Calculated properties

Formula	Symmetry	Case	Theory	Result	expt.
TiSi2O6	C2	under 2.5 GPa	HSE06	theoretical energy gap 6.12 eV	-
V5Ni4Si4	I4/m	-	PBE	maximum local spin moment 0.000 μ_B	-
WS2	-	2D slab	HSE06@PBE	theoretical direct gap E_g,dir 2.343 eV	-
ordered Mo0.5W0.5Se2	P-6m2	-	LDA	theoretical direct gap E_g,dir 1.321 eV	Mo0.5W0.5Se2 (alloy, P63/mmc): smallest direct gap 1.6 eV (80 K, reflectance)
TaW2MoS8	Pmm2	-	GFN1-xTB (tight binding)	compression modulus 61 GPa	-
cubic Hf3N4	-	+1% (111) biaxial strain	PET-MAD-S 1.6 (machine-learned potential)	V/N 10.9 Å^3/atom	unstrained Hf3N4 (I-43d): volume 10.75 Å³/atom (diffraction)
Li2VNbO6	R3	lattice fixed to that of Li2TaNbO6	revPBE	theoretical energy gap 2.56 eV	-
FeCoB	Ima2	+1.5% (001) biaxial strain	PBEsol	V/N 8.7 Å^3/atom	-
Sc2PbSnO6	R3	-	PBE	V/N 13.5 Å^3/atom	-
layered perovskite Sr2RuO4	I4/mmm	+1% (100) biaxial strain	PET-OMat-S (machine-learned potential)	V/N 14.2 Å^3/atom	unstrained Sr2RuO4 (I4/mmm): volume 13.60 Å³/atom (diffraction)
Pb6S5Se	C2/m	-	PET-OMat-S (machine-learned potential)	ΔH_f -0.55 eV atom⁻¹	-
Sc2Ga	P6_3/mmc	-	PBEsol	mean density of states in a window of roughly ±0.2 eV centred on E_F 1.393 states/eV per atom	-
La2PbSnO6	R-3	-	SevenNet-l3i5 (machine-learned potential)	V/N 16.6 Å^3/atom	-
rock-salt InN	Fm-3m	-	PET-OMat-S (machine-learned potential)	Hill shear modulus 90.38 GPa; Hill-averaged Young's modulus 225.9 GPa; single-crystal elastic constant C11 232.4 GPa; single-crystal elastic constant C12 109.2 GPa; single-crystal elastic constant C44 116.9 GPa; Poisson's ratio from the Hill-averaged bulk and shear moduli 0.249	-
GeSi4C5	I-4m2	-	PET-MAD-S 1.6 (machine-learned potential)	V/N 10.7 Å^3/atom	-
Pb3Sn2S5	C2/m	-	HSE06	theoretical direct gap E_g,dir 0.292 eV	-